Compound; Space group; Case; Method; Calculated electronic band gap [eV]; experiment
HfHgPt; P21/m, #11; -; TM; 0.0; -
LaAuAs; P63/mmc; -; HSE06 hybrid DFT; 0.0; -
AlGa3P2Sb2; P3m1, #156; -; SCAN; 0.0; -
gallium tantalate; Cmmm, #65; +3% strain along the [100] axis, no transverse cell relaxation; DFT-LDA; 1.6; unstrained GaTaO4 (P2/c): band gap 4.61 eV (powder, diffuse reflectance)